DFT results

When ErO₄Sb (I4̄m2, tetragonal) is calculated with PET-OMat-S (machine-learned potential), the bulk modulus is 141 GPa.

When NiCu2Zn (P4/mmm) (+3% uniaxial strain along [001]) is calculated with r²SCAN (remark: doubtful), the mean Fermi velocity is 6.215 10⁵ m/s.

When ordered In₀.₅Al₀.₅N (Cm, monoclinic) is calculated with PBE+D3, the calculated smallest direct gap is 1.155 eV. Measurements on In0.5Al0.5N (alloy, wurtzite, P63mc) find an optical gap of 2.56 eV (film, sputtered on sapphire, degenerate n-type 10^20-10^21 cm-3, Burstein-Moss shifted).

We ran GGA-PBEsol on Pb₅S₄Se₂Sn (P1, triclinic) ((001) in-plane biaxial strain of +1%) (remark: doubtful: the k-mesh, or the interpolation on it, may be too coarse) and found that its shortest distance from Se to its first shell of neighbours is 2.989 Å and its longest distance from Se to its first shell of neighbours is 3.116 Å.

When ordered Hf₀.₂₅Ti₀.₇₅O₂ (Cm, monoclinic) ((100) in-plane biaxial strain of +2%) is calculated with GGA-PBEsol, the calculated smallest direct gap is 2.411 eV.

We ran GGA-PBEsol on Al₃GaIn₂N₆ (P3m1, trigonal) (under 10 GPa) and found that its calculated band gap is 1.16 eV.

When Al₅Cu₂IrNi₂ (Cm, monoclinic) ((001) in-plane biaxial strain of +2%) is calculated with GGA-PBE, the density of states within about 0.2 eV of the Fermi level is 0.371 states/eV per atom, the energy relative to the unstrained cell is 8.724 meV/atom and the mean in-plane stress, positive in tension is 4.895 GPa.

When C₅GeSi₅Sn (R3, rhombohedral) is calculated with PET-OMAD-S (machine-learned potential), the elastic constant C44 is 100.6 GPa, the Poisson's ratio (Hill average) is 0.221, the Vickers hardness (empirical estimate) is 17.29 GPa, the longitudinal speed of sound in a polycrystal is 8.619 km/s, the transverse speed of sound in a polycrystal is 5.159 km/s and the elastic Debye temperature is 730.3 K.

When MgN₂Sn (R3m, rhombohedral) ((112̄0) in-plane biaxial strain of +3%) is calculated with GGA-PBEsol (remark: without LO-TO splitting), the top optical phonon is 638 cm⁻¹.

When monoclinic ZrO2 (P21/c) (-1.5% biaxial strain in the (001) plane) is calculated with PET-OMAD-S (machine-learned potential), the energy relative to the unstrained cell is 6.331 meV/atom and the mean in-plane stress, positive in tension is -5.640 GPa.

We ran HSEsol on AgCl₂Cu (P3m1, trigonal) (under 4 GPa) and found that its calculated smallest direct gap is 1.940 eV.

We ran r²SCAN on a two-dimensional (2D) nanosheet of I₂Te₂Y and found that its energy of formation is -1.18 eV per atom.

When CdSSeZn (Pmc2₁, orthorhombic) is calculated with GGA-PBEsol, the volume is 23.4 Å³ per atom.

We ran MACE-MPA-0 (machine-learned potential) on Fe₃NPd (Pm3̄m, cubic) ((001) in-plane biaxial strain of +3%) and found that its volume is 11.7 Å³ per atom.

We ran GGA-PBE on MgCd2HgSe4 (Pmm2) (+1.5% uniaxial strain along [010]) (remark: doubtful) and found that its hole mass (harmonic mean over directions) is 0.177 m_e.

When F₅Fe₄O₃ (Amm2, orthorhombic) (uniaxially strained by -0.75% along [010]) is calculated with GGA-PBE, the lattice constant a is 6.070 Å, the lattice constant b is 7.036 Å, the lattice constant c is 6.387 Å, the density is 4.461 g/cm³, the mean distance to the nearest neighbour is 1.953 Å and the shortest distance from F to its first shell of neighbours is 2.024 Å.

When As₂In₃P (Imm2, orthorhombic) is calculated with r²SCAN, the calculated smallest direct gap is 0.409 eV. When As2In3P (alloy, F-43m) is measured, the band gap is 0.7 eV (0 K, transmission edge and photoluminescence).

We ran HSE03 on ordered Hg₀.₅Zn₀.₅S (P3m1, trigonal) and found that its calculated smallest direct gap is 1.304 eV.

We ran MACE-MPA-0 (machine-learned potential) on MgS₃Zr (P1, triclinic) and found that its volume is 22.5 Å³ per atom.

When FeOCl-type BrNTi (uniaxially strained by -4.5% along [001]) is calculated with PBE+D2, the volume is 17.7 Å³ per atom. In the lab, unstrained BrNTi (Pmmn) shows a volume of 18.26 Å³/atom (diffraction).

When TiO2-II (Pbcn) (+1% biaxial strain in the (010) plane) is calculated with GFN1-xTB (tight binding), the energy relative to the unstrained cell is 1.611 meV/atom and the mean in-plane stress, positive in tension is 2.801 GPa.

We ran PET-MAD-S 1.6 (machine-learned potential) on CCa₃Te (Pm3̄m, cubic) (uniaxially strained by -1.5% along [001]) and found that its volume is 24.7 Å³ per atom.

When C₄MoTi₂Zr (C2/m, monoclinic) is calculated with r²SCAN, the lattice constant a is 10.37 Å, the lattice constant b is 3.136 Å, the lattice constant c is 5.433 Å, the density is 6.318 g/cm³, the mean distance to the nearest neighbour is 2.178 Å and the β of the conventional cell is 100.2 °.

When Magnéli phase O₉V₅ is calculated with GGA-PBEsol, the lattice constant a is 5.440 Å, the lattice constant b is 6.977 Å, the lattice constant c is 8.299 Å, the density is 4.825 g/cm³, the mean distance to the nearest neighbour is 1.869 Å and the shortest distance from V to its first shell of neighbours is 1.792 Å. In experiments on it, a = 5.47 Å (four-circle X-ray diffraction, on the paper's own axes).